Simulation summary

We ran SevenNet-l3i5 (machine-learned potential) on YNi3Au2 (P6/mmm) and found that its V/N is 16.5 Å³ per atom.

When Lu2In2S (R-3m) is calculated with r²SCAN, the V/N is 24.5 Å³ per atom.

We ran GGA-PBEsol on Hg2Cd2S3Te (R3m) and found that its V/N is 27.1 Å³ per atom.

When tetragonal Fr$_{2}$NbSeCl$_{5}$ (No. 107) is calculated with PET-MAD-S 1.6 (machine-learned potential), the V/N is 31.9 Å³ per atom.

We ran AM05 on Ba3SnS4 (Pmm2) (at 4 GPa) and found that its V/N is 27.2 Å³ per atom.

We ran HSE06 on trigonal SrMgAu$_{2}$Sn$_{2}$ (No. 164) and found that its V/N is 24.1 Å³ per atom.

We ran GGA-PBEsol on hexagonal ordered Hf$_{1.5}$Zr$_{0.5}$VN$_{3}$ (No. 187) and found that its V/N is 10.5 Å³ per atom.

In experiments on unstrained Si (Fd-3m), the volume is 20.02 Å³/atom (diffraction). When open-framework Si (Si24) (No. 63) (-1.6% [010] uniaxial strain) is calculated with GGA-PBEsol, the V/N is 21.4 Å³ per atom.

We ran PET-OMat-S (machine-learned potential) on orthorhombic MgIn$_{2}$Hf$_{3}$Ir$_{6}$ (No. 71) and found that its V/N is 16.9 Å³ per atom.

Experimentally, SiH3I (P21/c) at ambient pressure has a volume of 19.59 Å³/atom (diffraction). We ran r2SCAN+D3(BJ) on orthorhombic SiH$_{3}$I (No. 36) (pressurized to 4 GPa) and found that its V/N is 15.2 Å³ per atom.

When tetragonal ordered PtTa$_{0.75}$Nb$_{0.25}$ (No. 139) is calculated with r2SCAN+D3(BJ), the V/N is 15.9 Å³ per atom.

When monoclinic ordered InSnI$_{0.5}$Br$_{2.5}$ (No. 8) is calculated with r2SCAN+SOC, the V/N is 37.4 Å³ per atom.

In experiments on LaCoO3 (Pm-3m), the volume is 11.15 Å³/atom (diffraction). When orthorhombic LaCoO$_{3}$ (No. 74) is calculated with PET-OMat-S (machine-learned potential), the V/N is 11.5 Å³ per atom.

We ran optB86b-vdW on PtN2 (Pa-3) (+1.5% uniaxial strain along [001]) and found that its V/N is 9.5 Å³ per atom.

When η-Ti3N2 (R-3m) (at 10 GPa) is calculated with GFN1-xTB (tight binding), the V/N is 10.4 Å³ per atom.

As measured, Mg2SiO4 (Fd-3m) has a volume of 9.36 Å³/atom (diffraction). When ringwoodite (Mg$_{2}$SiO$_{4}$) is calculated with LDA, the V/N is 9.1 Å³ per atom.

When trigonal InSnO$_{3}$ (No. 162) is calculated with rVV10, the V/N is 17.8 Å³ per atom.

We ran r²SCAN on trigonal Ta$_{4}$WC$_{2}$N$_{3}$ (No. 156) and found that its V/N is 10.8 Å³ per atom.

We ran HSE06 on monoclinic Sr$_{2}$WO$_{5}$ (No. 15) ((001) plane strained biaxially by -1.2%) and found that its V/N is 14.4 Å³ per atom.

In the lab, MgTa2O6 (P42/mnm) shows a volume of 11.38 Å³/atom (diffraction). We ran HSE06 on MgTa2O6 (Amm2) and found that its V/N is 17.1 Å³ per atom.

Experiment gives unstrained Sc2Si2O7 (C2/m) a volume of 11.47 Å³/atom (diffraction). When thortveitite (Sc$_{2}$Si$_{2}$O$_{7}$) (No. 12) ((001) plane strained biaxially by -2.4%) is calculated with rigid-ion Morse (force field), the V/N is 11.4 Å³ per atom.

We ran r²SCAN on CsKPdSi2 (P-6m2) and found that its V/N is 41.1 Å³ per atom.

When trigonal ordered In$_{0.5}$Ga$_{0.5}$S$_{0.5}$Te$_{0.5}$ (No. 164) ((0001) plane strained biaxially by -1.5%) is calculated with LDA, the V/N is 26.4 Å³ per atom.

We ran optB88-vdW on Ti3AlC (Pm-3m) (+2.25% uniaxial strain along [110]) and found that its V/N is 14.7 Å³ per atom.